First-principles data

| Compound | Symmetry | Case | Theory | Remark | Result | lab value |
|---|---|---|---|---|---|---|
| covellite CuS | P6_3/mmc | - | PBE0 | - | a 3.803 Å; lattice parameter c 16.422 Å | a = 3.8, c = 16.43 Å |
| zinc-blende CuBr | - | - | GGA-PBEsol | without LO-TO splitting | highest-frequency Γ mode without LO–TO splitting 144 cm-1 | highest zone-centre phonon = 135 cm⁻¹ (77 K, inelastic neutron scattering) |
| beta-SrCN2 | R-3m | - | PBE+D3 | - | volume 17 Å³/atom | volume = 17.12 Å³/atom (293 K, diffraction) |
| Fe2B2O5 | P-1 | - | r2SCANh | - | spin magnetic moment μ_S on the iron atom 3.41 μ_B | - |
| Ti2Na2As2O | I4/mmm | - | BEEF-vdW | - | a 4.094 Å; lattice parameter c 15.350 Å | a = 4.081, c = 15.331 Å (anti-K2NiF4 type, 310 K, powder neutron diffraction) |
| MgCr2O4 | Cmcm | - | HSEsol | in its own antiferromagnetic order | net magnetization 0.0 μB per atom | - |
| fluorite CaF2 | - | - | RPBE | - | elastic tensor component C33 139 GPa; elastic tensor component C44 22.8 GPa; elastic tensor component C66 22.8 GPa | C44 = 34.7 GPa (fluorite, single crystal, 293 K, ultrasonic), C66 = 33.8 GPa (fluorite, single crystal) |
| zinc-blende InP | - | based on the r²SCAN-rVV10 crystal structure | G0W0 from r2SCAN, plus r2SCAN's shift by spin-orbit coupling | - | calculated smallest direct band-gap energy E_g,dir 1.42 eV | band gap = 1.3 eV (p-type) |
| KClO4 | Pnma | - | HSE06+D3 | - | calculated bandgap energy 8.2 eV | band gap = 6.0 eV (approximate value) |
| alpha-Mn2SiO4 | - | - | r2SCAN+U | - | calculated bandgap energy 2.8 eV | - |
| HoAu2 | I4/mmm | - | rVV10 | - | a 3.757 Å; lattice parameter c 9.126 Å | a = 3.676, c = 8.934 Å (CaC2 type) |
| OsO2 | P42/mnm | - | LAK | in its own antiferromagnetic order | net magnetization 0.0 μB per atom | - |